First-principles data

According to B3LYP, LiEuPSe4 [Ama2] has a calculated least direct gap of 2.22 eV. Experimentally, LiEuPSe4 (Ama2) has a band gap of 2.0 eV.